Calculated properties

formula & symmetry & case & theory & result & observed \\
\hline
In2AlN3 & P-3m1 & - & DFT (PBEsol) & Voigt–Reuss–Hill shear modulus 117.1 GPa; E_VRH 294.4 GPa; elastic stiffness coefficient c11 365.9 GPa; elastic stiffness coefficient c12 136.6 GPa; elastic stiffness coefficient c13 96.99 GPa & - \\
Ru3Cu & P-6m2 & - & PET-OMAD-S (machine-learned potential) & Voigt–Reuss–Hill shear modulus 128.1 GPa; E_VRH 329.6 GPa; elastic stiffness coefficient c11 466.1 GPa; elastic stiffness coefficient c12 168.8 GPa; elastic stiffness coefficient c13 154.1 GPa; elastic stiffness coefficient c33 431.2 GPa & - \\
fcc Ir & Fm-3m & at 4 GPa & PET-OMAD-S (machine-learned potential) & Voigt–Reuss–Hill shear modulus 270.1 GPa; E_VRH 664.2 GPa; elastic stiffness coefficient c11 707.5 GPa; elastic stiffness coefficient c12 260.3 GPa; elastic stiffness coefficient c44 306.5 GPa; Poisson's ratio (Voigt–Reuss–Hill average) 0.230 & Ir (Fm-3m) at ambient pressure: Young's modulus = 528 GPa, C11 = 600 GPa (single crystal, 294 K), C44 = 256 GPa (single crystal, 300 K), Poisson's ratio = 0.26; Ir (fcc, Fm-3m) at ambient pressure: shear modulus = 210 GPa (293 K), C12 = 249 GPa \\
β-brass (CuZn) & Pm-3m, #221 & - & SevenNet-0 (machine-learned potential) & Voigt–Reuss–Hill shear modulus 13.89 GPa; E_VRH 40.06 GPa; elastic stiffness coefficient c11 118.4 GPa; elastic stiffness coefficient c12 114.9 GPa; elastic stiffness coefficient c44 38.40 GPa; Poisson's ratio (Voigt–Reuss–Hill average) 0.443 & shear modulus = 36.9 GPa (298 K, Hill average of single-crystal elastic constants, ultrasonic), C11 = 129.1 GPa (bcc, single crystal, ordered), C12 = 109.7 GPa (298 K, adiabatic), C44 = 82.4 GPa (experiment), Poisson's ratio = 0.356 (298 K, adiabatic, Hill average of single-crystal elastic constants, ultrasonic); CuZn (bcc): Young's modulus = 98.067 GPa (polycrystal) \\
cubic sodium sulfide & - & +1.5% isotropic strain within the (110) plane & DFT (PBEsol) & Voigt–Reuss–Hill shear modulus 17.84 GPa; E_VRH 43.91 GPa; E(ε) − E(0) 1.595 meV atom⁻¹; average in-plane normal stress (+ tensile, − compressive) 0.853 GPa; Poisson's ratio (Voigt–Reuss–Hill average) 0.231 & - \\
wurtzite HgS & P63mc & - & DFT-LDA & Voigt–Reuss–Hill shear modulus 15.80 GPa; E_VRH 43.94 GPa; energy relative to zinc blende 3.09 meV atom⁻¹; Poisson's ratio (Voigt–Reuss–Hill average) 0.391; longitudinal sound velocity v_l (polycrystalline) 3.353 km/s; polycrystalline transverse sound velocity 1.420 km/s & HgS (cinnabar, P3121): longitudinal speed of sound = 2.4 km/s, transverse speed of sound = 1.27 km/s \\
H2CdO2 & P-3m1, #164 & -1% isotropic strain within the (0001) plane & PBE+D3(BJ) & Voigt–Reuss–Hill shear modulus 23.76 GPa; E_VRH 61.85 GPa; elastic stiffness coefficient c11 113.6 GPa; elastic stiffness coefficient c12 57.42 GPa; elastic stiffness coefficient c13 25.79 GPa & - \\
InMgBi & P4/nmm & - & DFT (PBEsol) & Voigt–Reuss–Hill shear modulus 8.56 GPa; E_VRH 23.72 GPa; elastic stiffness coefficient c11 49.09 GPa; elastic stiffness coefficient c12 36.64 GPa; elastic stiffness coefficient c13 17.84 GPa; elastic stiffness coefficient c33 68.09 GPa & - \\
MgZnO2 & P4/mmm, #123 & - & PET-OMAD-S (machine-learned potential) & Voigt–Reuss–Hill shear modulus 100.2 GPa; E_VRH 252.6 GPa; largest normal-mode wavenumber at the simulation cell's Brillouin-zone center 504.3 cm-1; energy relative to the composition-weighted average of MgO and ZnO in their Fm-3m forms -10.36 meV atom⁻¹; Poisson's ratio (Voigt–Reuss–Hill average) 0.260; longitudinal sound velocity v_l (polycrystalline) 7.647 km/s & - \\
CoRuAl2 & P4/mmm & 1 + 1 superlattice & PET-OMat-S (machine-learned potential) & Voigt–Reuss–Hill shear modulus 102.1 GPa; E_VRH 257.6 GPa; Poisson's ratio (Voigt–Reuss–Hill average) 0.262; longitudinal sound velocity v_l (polycrystalline) 6.715 km/s; polycrystalline transverse sound velocity 3.813 km/s; Debye temperature from elastic constants 541.6 K & - \\
NiCuAl & P3m1, #156 & - & MACE-MPA-0 (machine-learned potential) & Voigt–Reuss–Hill shear modulus 48.40 GPa; E_VRH 129.3 GPa; elastic stiffness coefficient c11 197.9 GPa; elastic stiffness coefficient c12 89.94 GPa; elastic stiffness coefficient c13 86.65 GPa; elastic stiffness coefficient c33 264.6 GPa & - \\
silicon carbide & P3m1, #156 & - & PET-OMAD-S (machine-learned potential) & Voigt–Reuss–Hill shear modulus 177.4 GPa; E_VRH 416.5 GPa; energy relative to zinc blende 2.61 meV atom⁻¹; Poisson's ratio (Voigt–Reuss–Hill average) 0.174; H_V (empirical estimate) 26.79 GPa; longitudinal sound velocity v_l (polycrystalline) 11.82 km/s & SiC (hexagonal (α), P63mc): shear modulus = 168.3 GPa (293 K); SiC (hexagonal, P63mc): Vickers hardness = 2500 kgf/mm², or 24.52 GPa (load 50-1000 g); SiC (phase not stated): Young's modulus = 470 GPa (whisker), longitudinal speed of sound = 12.18 km/s (ceramic, SiC-B grade, density 3.23 g/cm3); SiC (α, P63mc): Poisson's ratio = 0.16 (ceramic, 1% voids, 3.177 g/cm3) \\
w-BN & P63mc & at 16 GPa & DFT (PBEsol) & Voigt–Reuss–Hill shear modulus 414.9 GPa; E_VRH 949.1 GPa; elastic stiffness coefficient c11 1048 GPa; elastic stiffness coefficient c12 184.0 GPa; elastic stiffness coefficient c13 89.52 GPa & BN (cubic, F-43m) at ambient pressure: shear modulus = 405 GPa (polycrystal, 298 K); BN (hexagonal, P63/mmc): Young's modulus = 85.22 GPa (ceramic, 297 K, hot-pressed, 97% BN, parallel to molding pressure) \\
Heusler ZrNi2Ga & Fm-3m & - & PET-OMAD-S (machine-learned potential) & Voigt–Reuss–Hill shear modulus 25.56 GPa; E_VRH 72.67 GPa; elastic stiffness coefficient c11 188.1 GPa; elastic stiffness coefficient c12 137.1 GPa; elastic stiffness coefficient c44 25.60 GPa; Poisson's ratio (Voigt–Reuss–Hill average) 0.421 & - \\
ZnTe & F-43m & -0.8% biaxial strain in the (001) plane & DFT (PBEsol) & Voigt–Reuss–Hill shear modulus 24.19 GPa; E_VRH 63.09 GPa; E(ε) − E(0) 1.129 meV atom⁻¹; Poisson's ratio (Voigt–Reuss–Hill average) 0.304; longitudinal sound velocity v_l (polycrystalline) 3.854 km/s & unstrained ZnTe (F-43m): shear modulus = 23.5 GPa, Poisson's ratio = 0.3, longitudinal speed of sound = 3.8 km/s (298 K); unstrained ZnTe (zincblende, F-43m): Young's modulus = 64 GPa (isotropic polycrystal average) \\
WTaCSi & P3m1, #156 & - & PET-MAD-S 1.6 (machine-learned potential) & Voigt–Reuss–Hill shear modulus 143.0 GPa; E_VRH 356.3 GPa; elastic stiffness coefficient c11 375.7 GPa; elastic stiffness coefficient c12 109.3 GPa; elastic stiffness coefficient c13 183.9 GPa; elastic stiffness coefficient c33 416.7 GPa & - \\